Calculated properties

MnAl2I6Br2 in C2/m, #12 by r2SCAN+U+rVV10 => hole effective mass mh* at 16° to the [10−1] axis 0.88 m_0, mh* along b 2.1 m_0
La3Ag8Al3 in C2/m, #12 by r²SCAN => calculated electronic band gap 0.0 eV
Y4HfN5 in I4, #79 by r²SCAN => ε″ (interband, 0.5 eV) 16, ε″ (interband, 0.75 eV) 3.5, ε″ (interband, 1 eV) 1.4, ε″ (interband, 1.25 eV) 0.78, ε″ (interband, 1.5 eV) 0.58, ε″ (interband, 2 eV) 0.15
CsPdS in C2/m, #12 by r2SCAN+rVV10 => density of electronic states at εF 0.22 per eV per atom
CaCr2(P2O7)2 in P1, #1 by r2SCAN+U => splitting between the top valence band and the next same-spin band 0.18 eV
MoRh6Ir2 in C2/m, #12 by r²SCAN => elastic tensor component C46 1.0 GPa
ZnNiSnO4 in Imma, #74 by r2SCAN+U => bulk modulus 169 GPa
C22H26Br2N2O2 in P-1, #2 by r2SCAN+rVV10 => electric field gradient (EFG) Vzz at oxygen nuclei 13.4 ×10²¹ V/m², O-site field-gradient asymmetry parameter 0.39, modulus of the oxygen nuclear quadrupole coupling e²Qq/h 8.27 MHz, highest nuclear quadrupole resonance frequency of oxygen 2.41 MHz, electric field gradient (EFG) Vzz at nitrogen nuclei -7.34 ×10²¹ V/m², N-site field-gradient asymmetry parameter 0.10
MgFe2O2(BO3) in Pbam, #55 by r2SCAN+U => modulus of the boron nuclear quadrupole coupling e²Qq/h 2.66 MHz, highest nuclear quadrupole resonance frequency of boron 1.33 MHz
Ba8PtN2 in C2/m, #12 by r2SCAN+rVV10 => shear modulus 3.7 GPa, tensile modulus 9.7 GPa, lateral contraction ratio ν 0.30, mass per unit volume 3.98 g/cm3, hydrostatic bulk modulus 7.6 GPa, universal anisotropic index 1.3
Ag4S2F3 in C2/c, #15 by r²SCAN => average QTAIM charge of Ag 0.69 e, average QTAIM charge of S -0.26 e, average QTAIM charge of F -0.75 e
La2SbTe in P4/mmm, #123 by r2SCAN+rVV10 => plasma energy ħω_p 3.76 eV, rms band velocity at the Fermi level 6.64 ×10⁵ m/s, ρ0 × λ 23.4 ×10⁻¹⁶ Ω m², lowest free-carrier plasma energy 3.70 eV, highest plasma frequency ωp in any direction 3.87 eV, product of bulk resistivity and mean free path (ρ0λ) along the optimal axis 22.7 ×10⁻¹⁶ Ω m²
Y2Cu2Ga3 in C2/m by r²SCAN => ε″ (interband, 0.5 eV) 60, ε″ (interband, 0.75 eV) 47, ε″ (interband, 1 eV) 40, ε″ (interband, 1.25 eV) 32, ε″ (interband, 1.5 eV) 24, ε″ (interband, 2 eV) 18
K2CdFeCl6 in P-1, #2 by r2SCAN+U+rVV10 => average QTAIM charge of K 0.88 e, average QTAIM charge of Cd 1.24 e, average QTAIM charge of Fe 1.38 e, average QTAIM charge of Cl -0.73 e
BaBr2·2H2O in C2/c, #15 by r2SCAN with spin–orbit coupling => spin splitting of the valence band 0.00 meV, spin-splitting parameter α of the valence band 0.00 eV Å, spin splitting of the conduction band 0.00 meV, SOC-induced spin-splitting parameter α (conduction band) 0.00 eV Å
K2TeF6 in P31c, #159 by r²SCAN => 2p orbital population per F atom (occupied states) 5.7, normalized first moment of the occupied F 2p projected density of states about the VBM -3.02 eV
C2H7N in P21/c by r2SCAN+rVV10 => mean atomic volume 7 A^3/atom [measured: volume = 8.25 Å³/atom (180 K, diffraction)]
WCoPt in Imm2, #44 by r²SCAN => Co-projected spin moment magnitude from a calculation with spin-orbit coupling 1.29 μB
ScZrNiCu in Amm2 by r²SCAN => mean atomic volume 17 A^3/atom
Ti8Ta2Rh in C2/m, #12 by r²SCAN => resistivity × MFP, worst axis 20.2 ×10⁻¹⁶ Ω m²
Mg8Ga2Ge in C2/m, #12 by r²SCAN => hyperbolic window width 0.00 eV, absorptive part ε2 of the interband dielectric function averaged from 800 to 2500 nm 40
Mg2PN3 in Cmc21 by r²SCAN => bulk modulus divided by modulus of rigidity 1.72, longitudinal acoustic velocity 9.60 km/s, transverse sound velocity 5.50 km/s, mean sound speed 6.11 km/s, characteristic Debye temperature Θ 823 K, κ_min 2.3 W/(m K)
Nb5GaSi2 in I4/mcm by r²SCAN => resistivity × MFP, worst axis 31.1 ×10⁻¹⁶ Ω m²
Gd2Ni2Cu in Immm, #71 by r²SCAN => saturation magnetization 1.93 T, spin polarization P at the Fermi energy 4 %
SrAlSb in Pnma, #62 by r2SCAN+rVV10 => L* (CIELAB colour) 74, a* 1, CIE b* -2, CIELAB chroma 2
Hf6MnSn2 in P-62m, #189 by r²SCAN => ΔEf -0.3 eV atom⁻¹
Eu2Be2SiO7 in P-421m by r²SCAN => ΔEf -3.1 eV atom⁻¹
KLiMoCl6 in Cc, #9 by r2SCAN+U+rVV10 shifted to the HSE06 gap => calculated absorption threshold measured from the band-gap energy 0.09 eV, threshold energy for direct absorption of 10 per micrometer 3.09 eV, 589 nm absorption coefficient due to k-conserving transitions 0.00 per μm, ideal solar conversion efficiency of a 0.5 micron thick PV cell without phonon-assisted absorption 18.8 %
A15 Ta3Ge in Pm-3n by r²SCAN => electric field gradient (EFG) Vzz at tantalum nuclei 4.07 ×10²¹ V/m², Ta-site field-gradient asymmetry parameter 0.00, modulus of the tantalum nuclear quadrupole coupling e²Qq/h 312 MHz, highest nuclear quadrupole resonance frequency of tantalum 66.8 MHz, electric field gradient (EFG) Vzz at germanium nuclei 0.00 ×10²¹ V/m²
Sc5AsS5 in C2/m by r²SCAN => ε″ (interband, 0.5 eV) 9.7, ε″ (interband, 0.75 eV) 10, ε″ (interband, 1 eV) 5.9, ε″ (interband, 1.25 eV) 2.9, ε″ (interband, 1.5 eV) 1.7, ε″ (interband, 2 eV) 1.4
KZnBe3F9 in P-6c2, #188 by r²SCAN => conduction-band effective mass parallel to the ab plane 0.66 m_0, conduction-band effective mass along c 0.64 m_0
PbNp2O8 in C2/m, #12 by r²SCAN => ΔEf -2.3 eV atom⁻¹